Simulation summary

InFe3O6 in R3 (-2% biaxial strain in the (0001) plane) was studied in GGA-PBEsol, where its mean atomic volume equals 10 Å³/atom.
Within GGA-PBE, AuInSe2 in P3m1 is found to have an average DOS within approximately ±0.2 eV of the Fermi level of 0.180 states/eV per atom, a VRH shear modulus G of 9.23 GPa, an isotropic Young's modulus in the Voigt–Reuss–Hill (VRH) scheme of 25.24 GPa, an elastic stiffness coefficient c11 of 77.20 GPa, an elastic stiffness coefficient c12 of 57.12 GPa and an elastic stiffness coefficient c13 of 11.67 GPa.
cubic perovskite KTO (+0.8% biaxial strain in the (001) plane) was studied in GGA-PBEsol, where its calculated smallest direct gap equals 2.664 eV. In experiments on unstrained KTaO3 (Pm-3m), the smallest direct gap is 4.35 eV (single crystal, spectroscopic ellipsometry).
Within PET-OMat-S (machine-learned potential), TaNbN2 in C2 (-1.2% uniaxial strain along [100]) is found to have a mean atomic volume of 11 Å³/atom.
FePd2Pt in Fmmm (spins alternating (010) planes) was studied in r2SCAN meta-GGA, where its average DOS within approximately ±0.4 eV of the Fermi level equals 0.852 states/eV per atom and its largest on-site spin moment equals 3.494 μ_B.
Ba2CoCuO6 in P-3m1 (-4.5% uniaxial strain along [0001]) was studied in GGA-PBEsol, where its lattice constant a equals 5.670 angstrom, its lattice parameter c equals 4.594 angstrom, its density equals 6.403 g/cm3, its avg. NN distance rNN equals 2.060 angstrom, its shortest Co nearest-neighbour distance equals 1.861 angstrom and its distance from Co to its farthest first-shell neighbor equals 1.861 angstrom.
A free-standing 2D crystal of W2Se3Te (-2% biaxial strain in its plane) was studied in LDA (VWN), where its calculated smallest direct gap equals 1.428 eV.
Within GW (G0W0 from PBE), InGa2ScN4 in P3m1 is found to have a calculated band-gap energy of 2.0 eV.
Within SCAN, a free-standing 2D crystal of CrAsS4 (+2.25% biaxial strain in its plane) (remark: not the ground state) is found to have a total magnetic moment per atom of 0.5 μB/atom.
Zn5Se3Te2 in Imm2 (+2% uniaxial strain along [001]) was studied in PBE+D3(BJ), where its mean atomic volume equals 25 Å³/atom.
Within GGA-PBEsol, beta-SrSi2 in I41/amd (+3% biaxial strain in the (110) plane, other dimensions held) is found to have an average DOS within approximately ±0.2 eV of the Fermi level of 0.336 states/eV per atom.
Within SevenNet-l3i5 (machine-learned potential), Mg2CdZn2O5 in R3m (R3m order with 30% unlike pairs) is found to have an E_f of -1.8 eV per atom.
Within DFT-LDA, TiNb2Si6 in C222 is found to have a mean atomic volume of 14 Å³/atom.
Within GGA-PBEsol, Al3PAsSb in Imm2 (remark: doubtful) is found to have an effective mass of electrons of 0.33 m_0.
MnAuAl4 in I422 was studied in SevenNet-0 (machine-learned potential) (remark: doubtful: it relaxed to a cell whose proportions differ from the given one's by over 8%), where its E_f equals -0.3 eV per atom.
Within EAM (force field), iron palladium in P63/mmc is found to have a VRH shear modulus G of 46.58 GPa, an isotropic Young's modulus in the Voigt–Reuss–Hill (VRH) scheme of 127.4 GPa, an elastic stiffness coefficient c11 of 250.2 GPa, an elastic stiffness coefficient c12 of 157.2 GPa, an elastic stiffness coefficient c13 of 102.3 GPa and an elastic stiffness coefficient c33 of 229.1 GPa.